First-principles data

We ran SevenNet-l3i5 (machine-learned potential) on monoclinic Ba2Bi2O2Se3 [C2/m, No. 12] and found that its ΔH_f is -1.52 eV per atom. When LaNiGa3 [I4mm] is calculated with PBEsol, the calculated band-gap energy is 0.00 eV. We ran PBEsol on cubic ZrV4W [F-43m, No. 216] (at a pressure of 9 GPa) and found that its DOS near E_F (about ±0.2 eV) is 1.357 states/eV per atom. We ran mBEEF on tetragonal TaNbCo6Al4 [I4/mmm, No. 139] (ε_biax = -2.25% in the (001) plane) and found that its DOS near E_F (about ±0.4 eV) is 0.433 states/eV per atom. When rhombohedral CaPd2Sn [R-3m, No. 166] (+3% axial strain in the [1-100] direction) is calculated with PET-OMat-S (machine-learned potential), the strain energy is 6.204 meV per atom and the uniaxial stress (tension positive) is 2.938 GPa. When BeO (P63mc) is measured, the formation enthalpy is -611 kJ/mol, or -3.17 eV/atom (298 K). We ran MACE-MPA-0 (machine-learned potential) on tetragonal BeO [I4/m, No. 87] and found that its ΔH_f is -2.80 eV per atom. When orthorhombic Au4AgSn3 [Pmm2, No. 25] (+1% axial strain in the [001] direction) is calculated with r²SCAN, the V/N is 22.2 A^3/atom. When BaScAs [P4/nmm] is calculated with HSE06, the V/N is 33.6 A^3/atom. When NaLiBe2Sb2 [P-3m1] (+2.4% uniaxial strain along [11-20]) is calculated with PET-OMAD-S (machine-learned potential), the frequency of the lowest Γ-point optical mode (negative values denote imaginary frequencies) is 52.85 cm-1. In the lab, unstrained GaS (P63/mmc) shows a volume of 21.57 Å³/atom (diffraction). We ran rev-vdW-DF2 on rhombohedral GaS [R3m, No. 160] (ε_biax = +1.5% in the (0001) plane) and found that its V/N is 22.1 A^3/atom. When Pd5Zn [C2/m] is calculated with HISS, the V/N is 14.7 A^3/atom. When monoclinic Sn2PtS4Se2 [C2/m, No. 12] (ε_biax = -1% in the (100) plane) is calculated with rev-vdW-DF2, the V/N is 22.8 A^3/atom.